DFT results

indium metaphosphate (InP$_3$O$_9$) (space group Cc) | r2SCAN | pressure derivative of the highest mode frequency 2.9 cm-1/GPa | mode Grüneisen parameter of the highest-frequency phonon 0.10 | γ$_{min}$ for phonon modes with ω ≥ 50 cm-1 -0.7 | K$_0$ 47 GPa
NbTi$_4$C$_4$ (space group I4/m) | r2SCAN | pressure derivative of the highest mode frequency 2.7 cm-1/GPa | mode Grüneisen parameter of the highest-frequency phonon 0.90 | γ$_{min}$ for phonon modes with ω ≥ 50 cm-1 0.8 | K$_0$ 221 GPa
Heusler Pd2TiSn (space group Fm-3m) | r2SCAN | pressure derivative of the highest mode frequency 2.6 cm-1/GPa | mode Grüneisen parameter of the highest-frequency phonon 2.37 | γ$_{min}$ for phonon modes with ω ≥ 50 cm-1 2.37 | K$_0$ 162 GPa
Ru$_2$Gd$_5$O$_{12}$ (space group C2/m) | r2SCAN | pressure derivative of the highest mode frequency 5.1 cm-1/GPa | mode Grüneisen parameter of the highest-frequency phonon 1.16 | γ$_{min}$ for phonon modes with ω ≥ 50 cm-1 -0.2 | K$_0$ 161 GPa
barium dititanate (BaTi$_2$O$_5$) (space group C2) | r2SCAN | pressure derivative of the highest mode frequency 2.6 cm-1/GPa | mode Grüneisen parameter of the highest-frequency phonon 0.38 | γ$_{min}$ for phonon modes with ω ≥ 50 cm-1 -0.52 | K$_0$ 129 GPa
CuZn$_2$As$_2$O$_8$ (space group P$\bar{1}$) | r2SCAN | pressure derivative of the highest mode frequency 3.1 cm-1/GPa | mode Grüneisen parameter of the highest-frequency phonon 0.27 | γ$_{min}$ for phonon modes with ω ≥ 50 cm-1 -0.4 | K$_0$ 78 GPa
Pd$_2$La$_2$O$_5$ (space group P4$_2$/m) | r2SCAN | pressure derivative of the highest mode frequency 4.4 cm-1/GPa | mode Grüneisen parameter of the highest-frequency phonon 1.11 | γ$_{min}$ for phonon modes with ω ≥ 50 cm-1 0.69 | K$_0$ 143 GPa
InPSeS$_3$ (space group P1) | r2SCAN+rVV10 | pressure derivative of the highest mode frequency 5.0 cm-1/GPa | mode Grüneisen parameter of the highest-frequency phonon 0.23 | γ$_{min}$ for phonon modes with ω ≥ 50 cm-1 0.17 | K$_0$ 25 GPa
vanadium pentoxide (V$_2$O$_5$) (space group Cmcm) | r2SCAN+rVV10 | pressure derivative of the highest mode frequency -1.1 cm-1/GPa | mode Grüneisen parameter of the highest-frequency phonon -0.03 | γ$_{min}$ for phonon modes with ω ≥ 50 cm-1 -1.6 | K$_0$ 24 GPa; vs observed: V2O5 (Pmmn): bulk modulus = 50 GPa
α-lithium oxide | r2SCAN | pressure derivative of the highest mode frequency 6.9 cm-1/GPa | mode Grüneisen parameter of the highest-frequency phonon 1.10 | γ$_{min}$ for phonon modes with ω ≥ 50 cm-1 1.1 | K$_0$ 87 GPa; vs observed: bulk modulus = 75 GPa (antifluorite (alpha), powder XRD under pressure)
FePrGe$_3$ (space group I4mm) | r2SCAN | pressure derivative of the highest mode frequency 5.1 cm-1/GPa | mode Grüneisen parameter of the highest-frequency phonon 1.46 | γ$_{min}$ for phonon modes with ω ≥ 50 cm-1 0.9 | K$_0$ 85 GPa
ScYS$_3$ (space group Pnma) | r2SCAN | pressure derivative of the highest mode frequency 5.1 cm-1/GPa | mode Grüneisen parameter of the highest-frequency phonon 1.11 | γ$_{min}$ for phonon modes with ω ≥ 50 cm-1 0.35 | K$_0$ 79 GPa
In$_2$FeTeO$_8$ (space group Cmmm) | r2SCAN+U | pressure derivative of the highest mode frequency 6.6 cm-1/GPa | mode Grüneisen parameter of the highest-frequency phonon 1.35 | K$_0$ 161 GPa
BiGdO$_3$ (space group R$\bar{3}$) | r2SCAN | pressure derivative of the highest mode frequency 1.4 cm-1/GPa | mode Grüneisen parameter of the highest-frequency phonon 0.16 | γ$_{min}$ for phonon modes with ω ≥ 50 cm-1 0.05 | K$_0$ 66 GPa
lithium hexafluorosilicate (Li$_2$SiF$_6$) (space group P321) | r2SCAN | pressure derivative of the highest mode frequency 5.3 cm-1/GPa | mode Grüneisen parameter of the highest-frequency phonon 0.35 | γ$_{min}$ for phonon modes with ω ≥ 50 cm-1 0.13 | K$_0$ 53 GPa
cubic scandium oxide | r2SCAN | pressure derivative of the highest mode frequency 4.7 cm-1/GPa | mode Grüneisen parameter of the highest-frequency phonon 1.30 | γ$_{min}$ for phonon modes with ω ≥ 50 cm-1 -0.7 | K$_0$ 182 GPa; vs observed: bulk modulus = 154 GPa
Cd$_3$HgTe$_4$ (space group P$\bar{4}$m2) | r2SCAN+rVV10 | pressure derivative of the highest mode frequency 4.7 cm-1/GPa | mode Grüneisen parameter of the highest-frequency phonon 1.30 | γ$_{min}$ for phonon modes with ω ≥ 50 cm-1 1.3 | K$_0$ 43 GPa
211 MAX phase vanadium aluminum carbide | r2SCAN | pressure derivative of the highest mode frequency 3.7 cm-1/GPa | mode Grüneisen parameter of the highest-frequency phonon 0.98 | γ$_{min}$ for phonon modes with ω ≥ 50 cm-1 0.98 | K$_0$ 187 GPa; vs observed: bulk modulus = 152 GPa (polycrystal, ultrasonic speeds of sound)
Sr2ScSbO6 (space group P21/c) | r2SCAN | pressure derivative of the highest mode frequency 6.7 cm-1/GPa | mode Grüneisen parameter of the highest-frequency phonon 1.37 | γ$_{min}$ for phonon modes with ω ≥ 50 cm-1 0.46 | K$_0$ 159 GPa
calcium oxalate (CaC$_2$O$_4$) (space group Pmna) | r2SCAN | pressure derivative of the highest mode frequency 8.7 cm-1/GPa | mode Grüneisen parameter of the highest-frequency phonon 0.26 | γ$_{min}$ for phonon modes with ω ≥ 50 cm-1 -8.6 | K$_0$ 51 GPa
Zr$_3$O (space group R$\bar{3}$c) | r2SCAN | pressure derivative of the highest mode frequency 5.6 cm-1/GPa | mode Grüneisen parameter of the highest-frequency phonon 1.79 | γ$_{min}$ for phonon modes with ω ≥ 50 cm-1 0.7 | K$_0$ 140 GPa
trirutile zinc tantalate | r2SCAN | pressure derivative of the highest mode frequency 4.5 cm-1/GPa | mode Grüneisen parameter of the highest-frequency phonon 1.04 | γ$_{min}$ for phonon modes with ω ≥ 50 cm-1 -5.8 | K$_0$ 205 GPa
Cd$_3$O$_2$S (space group Cc) | r2SCAN | pressure derivative of the highest mode frequency 8.2 cm-1/GPa | mode Grüneisen parameter of the highest-frequency phonon 1.61 | γ$_{min}$ for phonon modes with ω ≥ 50 cm-1 -2.3 | K$_0$ 88 GPa
Cu2GeS3 (space group Imm2) | r2SCAN | pressure derivative of the highest mode frequency 6.5 cm-1/GPa | mode Grüneisen parameter of the highest-frequency phonon 1.34 | γ$_{min}$ for phonon modes with ω ≥ 50 cm-1 -0.9 | K$_0$ 82 GPa
GdAlO3 perovskite (space group Pnma) | r2SCAN | pressure derivative of the highest mode frequency 6.0 cm-1/GPa | mode Grüneisen parameter of the highest-frequency phonon 1.62 | γ$_{min}$ for phonon modes with ω ≥ 50 cm-1 -1.29 | K$_0$ 202 GPa; vs observed: bulk modulus = 203 GPa
Hf6Co23 (space group Fm-3m) | r2SCAN | pressure derivative of the highest mode frequency 3.7 cm-1/GPa | mode Grüneisen parameter of the highest-frequency phonon 2.04 | γ$_{min}$ for phonon modes with ω ≥ 50 cm-1 0.99 | K$_0$ 182 GPa
Cu2FeSnSe4 (space group I-42m) | r2SCAN | pressure derivative of the highest mode frequency 6.5 cm-1/GPa | mode Grüneisen parameter of the highest-frequency phonon 1.73 | γ$_{min}$ for phonon modes with ω ≥ 50 cm-1 -1.5 | K$_0$ 64 GPa
titanite-type TaAlCaO$_5$ | r2SCAN | pressure derivative of the highest mode frequency 5.4 cm-1/GPa | mode Grüneisen parameter of the highest-frequency phonon 0.64 | γ$_{min}$ for phonon modes with ω ≥ 50 cm-1 -7.1 | K$_0$ 112 GPa
RuP2O7 (space group P-1) | r2SCAN | pressure derivative of the highest mode frequency 3.9 cm-1/GPa | mode Grüneisen parameter of the highest-frequency phonon 0.18 | K$_0$ 56 GPa
Al$_4$CoLa (space group Pmma) | r2SCAN | pressure derivative of the highest mode frequency 5.1 cm-1/GPa | mode Grüneisen parameter of the highest-frequency phonon 1.01 | γ$_{min}$ for phonon modes with ω ≥ 50 cm-1 0.88 | K$_0$ 88 GPa
wurtzite-derived Mg$_2$SbN$_3$ | r2SCAN | pressure derivative of the highest mode frequency 5.7 cm-1/GPa | mode Grüneisen parameter of the highest-frequency phonon 0.96 | γ$_{min}$ for phonon modes with ω ≥ 50 cm-1 -0.1 | K$_0$ 125 GPa
antiperovskite PdMn$_3$N (space group Pm$\bar{3}$m) | r2SCAN (remark: In frozen waves, with the same functional and other k-points, the mode nearest to the one at 573 cm⁻¹ lies at 549, so that frequency is doubtful) | pressure derivative of the highest mode frequency 7.0 cm-1/GPa | mode Grüneisen parameter of the highest-frequency phonon 1.65 | γ$_{min}$ for phonon modes with ω ≥ 50 cm-1 0.93 | K$_0$ 136 GPa